Simulation summary

Compound, Symmetry, Functional, Result, experimental value
KMnWBr6, Cm, r2SCAN+U+rVV10, average volume per atom 31.8 Å3/atom, -
AlSb, -, r²SCAN, average volume per atom 29.5 Å3/atom, volume 28.86 Å³/atom (diffraction)
PbRa2K4As4, P63cm, r2SCAN+rVV10, formation energy per atom -0.75 eV per atom, -
AlGaCa, P-6m2, r²SCAN, shear modulus of elasticity 29 GPa; modulus of elasticity in tension 70 GPa, -